Simulation summary

HSE06 run on Ga4AlAs2Bi3 [Imm2] finished: calculated band gap = 0.0 eV
PET-OMat-S (machine-learned potential) run on PdAl4Si [P4/mmm] finished: softest optical mode frequency at q = 0 (negative if unstable) = 121.2 1/cm
PET-OMat-S (machine-learned potential) run on Au2AgGa [P4/mmm] finished: softest optical mode frequency at q = 0 (negative if unstable) = 49.17 1/cm
HSEsol run on AlAu2MgCa [I-4m2] finished: mean density of states in a window of roughly ±0.2 eV centred on EF = 0.453 states/eV per atom
r²SCAN run on NbIr [P4/mmm], +1.6% biaxial strain in the (110) plane, other dimensions held finished: mean density of states in a window of roughly ±0.2 eV centred on EF = 0.809 states/eV per atom, avg. Fermi velocity vF = 6.219 10⁵ m/s, strain-induced change in total energy = 14.79 meV atom⁻¹, average in-plane stress (tensile positive) = 8.985 GPa
r²SCAN run on lithium orthoantimonate [P-43n] finished: volume = 11 Å3/atom [experiment: Li3SbO4 (P2/c): volume 9.49 Å³/atom (293 K, diffraction)]
PBEsol run on Ni2AlCo2 [C2/m] finished: net magnetization = 0.6 Bohr magnetons per atom
PET-MAD-S 1.6 (machine-learned potential) run on Zr2N2Te [P6_3/mmc] finished: volume = 17 Å3/atom
optPBE-vdW run on Ta7Mo [Cmmm] finished: calculated band gap = 0.0 eV
r²SCAN+rVV10 run on VMoTe4 [P-6m2] finished: ΔHf = -0.4 eV per atom
SevenNet-l3i5 (machine-learned potential) run on Y2LuLaO6 [Pm] finished: polycrystalline transverse sound velocity = 2.416 km/s, θD from the mean sound velocity = 333.3 K
PBEsol+DMFT run on Fe2Rh4SnPb [Cmmm] finished: largest persistent d-electron local moment in the paramagnet = 2.869 μB, largest instantaneous d-shell magnetic moment = 3.000 μB
r²SCANh run on AuNaK2O [P4/mmm] finished: calculated minimum vertical band gap = 1.749 eV
PBEsol run on LaAcCs2S3O [Pm] finished: B0 = 35 GPa
HSEsol run on MoTiGe2Si2 [C2] finished: calculated band gap = 0.0 eV
TM run on Al3AgIr2Zr3 [P-62m] finished: volume = 17 Å3/atom
SG4 run on Y2Cl3I3 [P-6] (remark: doubtful: it includes the strain energy of another functional's geometry) finished: ΔHf = -1.8 eV per atom
LDA run on alpha-NaFeO2-type HfSrN2 [R-3m], (0001) biaxial strain, ε = +2% finished: volume = 14 Å3/atom
LDA run on SnCdS2 [P-3m1] (remark: doubtful: the gap is so narrow that the bands may be crossed or inverted) finished: calculated minimum vertical band gap = 0.631 eV
r²SCAN run on Sr2CaO2ClBr [I4mm] finished: theoretical density = 4.052 g/cm³, mean nearest-neighbour distance = 2.534 Å, unit-cell parameter a = 4.401 Å, cell length c = 15.35 Å, ⟨dNN⟩ (Ca site, 4-fold coordination) = 2.201 Å
DD-r²SCANH run on CdRb2Cs2P2 [R-3m] finished: calculated minimum vertical band gap = 2.032 eV
HSE06 run on MgRu2Al3 [P4/mmm] finished: softest optical mode frequency at q = 0 (negative if unstable) = 116.7 1/cm
evGW0@r²SCAN run on Ba2BiI [R-3m] finished: calculated band gap = 1.8 eV
r²SCAN run on AlGaIn2SbAs3 [P1] finished: calculated band gap = 0.6 eV
optB88-vdW run on Ba2GeSe4 [Ama2] finished: hole effective mass mh* harmonically averaged over directions = 0.584 m_e
AM05 run on TaAlCa2O6 [Fm-3m] finished: softest optical mode frequency at q = 0 (negative if unstable) = -192.7 1/cm
r²SCAN run on AuSrSi2P3 [P2_1/m] finished: calculated band gap = 0.9 eV
HSE06 run on TaK3SeTe3 [R3m] finished: calculated band gap = 2.1 eV
mBEEF run on L21 SnCo2Mn, +1.12% [110]/[001] shear strain finished: calculated band gap = 0.0 eV
r²SCAN run on Co2Ru4NbTa [I4/mmm] finished: softest optical mode frequency at q = 0 (negative if unstable) = 73.35 1/cm
HSE06 run on LaHTeSe [Pm] finished: ΔHf = -1.2 eV per atom
RPA@r²SCAN run on GaAl4CuO8 [R3m] finished: excess enthalpy over a mechanical mixture of F-43m CuGa5O8 and F-43m CuAl5O8 = 13.22 meV atom⁻¹